Computed values

| Crystal | Space group | Case | Method | Remark | Result | experimental value |
|---|---|---|---|---|---|---|
| GeSi3 | R-3 | neutral Si vacancy, 32-atom cell, Ge-rich | PBEsol | doubtful: it includes the strain energy of another functional's geometry | defect formation energy 1.8 eV | - |
| Heusler Co2MnGa(110) surface | - | slab thickness = 8.0 Å | PBEsol | - | mean nearest-neighbour distance 2.392 Å; slab thickness between the outermost nuclei 6.267 Å; minimum interatomic distance 2.338 Å | - |
| ordered W0.5Mo0.5Si2 | - | (010)-oriented film, ~8 Å slab cut parallel to {001} of the tetragonal parent structure, with Ge occupying the outermost Si sites | PBE | - | mean nearest-neighbour distance 2.621 Å; thickness between the outermost atoms 6.759 Å; minimum distance d_min from a substitution site to any atom in the rest of the slab 2.702 Å | - |
| W2CuAl5 | P4/mmm | Ge substituting for Al (next to 6 Al, 2 Cu and 4 W), 1 in 20 | PBE | - | density of states within about 0.4 eV of the Fermi energy 0.203 states/eV per atom | - |
| YSc4Al2N7 | Cm | neutral Sc vacancy (V_Sc) (site 4 of 4), 42-atom supercell, referenced to the pure elements | MACE-MPA-0 (machine-learned potential) | - | defect formation energy 7.0 eV | - |
| niobium monoarsenide | I4_1md | - | PBEsol | - | mean atomic volume 17 Å^3/atom | volume = 17.39 Å³/atom (diffraction) |
| Hg2SeTe | Pmc21 | (110) surface, 3.9 Å film | PBE+D3(BJ) | - | E_surf 0.2 J/m2 | - |
| TaSTe | I-4m2 | neutral Ta vacancy (V_Ta), 24-atom supercell, referenced to the pure elements | PBEsol | - | defect formation energy 2.4 eV | - |
| GeAsSe | - | neutral Se vacancy (V_Se) in a sheet, 24-atom supercell, referenced to the pure elements | SevenNet-l3i5+D3(BJ) (machine-learned potential) | - | defect formation energy 0.9 eV | - |
| half-Heusler ScPdSb(110) surface | - | slab thickness = 11.1 Å | WC | doubtful: it includes the strain energy of another functional's geometry | E_surf 1.4 J/m2 | - |
| SrCaSi | Pnma | neutral Ca interstitial (Ca_i), 24-atom supercell, referenced to the pure elements | PBEsol | - | defect formation energy 2.5 eV | - |
| SrSnF4 | R-3m | H-for-F substitution (H_F) (next to 3 Sn and 1 Sr), site fraction 1/16 | PBEsol | - | substitution energy E_sub 4.4 eV | - |
| alpha-gadolinium metal(0001) surface | - | slab thickness = 8.5 Å | PBE | doubtful | density of states within about 0.2 eV of the Fermi energy 2.743 states/eV per atom; spin polarisation in the vicinity of the Fermi level -16.62 % | - |
| anti-La2O3-type Mg3Sb2 | - | neutral Sb vacancy (V_Sb), simulation box of 30 atoms | PBE | - | mean radial shift ⟨Δr⟩ of the defect's first neighbours (negative if inward) -0.122 Å; largest displacement of a host atom 0.482 Å | - |
| wurtzite gallium(III) phosphide(10-10) surface | P6_3mc | slab thickness = 13.4 Å | PBE | - | conduction band minimum below the vacuum level 3.9 eV | GaP (F-43m): electron affinity = 4 eV (300 K) |
| CaHfO2Te(100) surface | I4mm | slab thickness = 7.6 Å | PBEsol | doubtful: it includes the strain energy of another functional's geometry | E_surf 0.7 J/m2 | - |
| Sb4SSe2Te3 | - | Br substituting for Se (6-fold site) in a sheet, 1 in 4 | r2SCAN | doubtful | vacuum work function 4.3 eV | - |
| ordered Si0.5Ge0.25Sn0.25(11-20) surface | R3m | 4.1 Å slab, dangling bonds saturated with H | PBEsol | - | ionization potential (IP) 5.0 eV | - |
| LaYC2I2 | Cm | two-dimensional structure, 1 ML | optB88-vdW | - | formation enthalpy -1.1 eV atom⁻¹ | - |
| ordered AlP0.5Sb0.5(11-20) surface | R3m | slab thickness = 4.1 Å | PBEsol | - | conduction band minimum below the vacuum level 3.8 eV | - |
| LiGaS2 | R3m | - | rSCAN | - | formation enthalpy -1.1 eV atom⁻¹ | - |
| beta-germanium(IV) nitride | P6_3/m | neutral H interstitial (H_i), in the germanium-rich limit, using a cell of 28 atoms | PBE+D3 | doubtful: it includes the strain energy of another functional's geometry | defect formation energy 1.6 eV | - |
| ordered Sn0.25Ge0.5Si0.25O2 | Pm | - | MACE-MPA-0 (machine-learned potential) | doubtful: the cell and its end members may not have kept one structure | energy relative to the composition-weighted average of Ge3SiO8 and Sn3SiO8 in their P2/m forms 27.39 meV atom⁻¹ | - |
| ZnBi | Pbca | - | PBE | - | density of states within about 0.4 eV of the Fermi energy 0.164 states/eV per atom | - |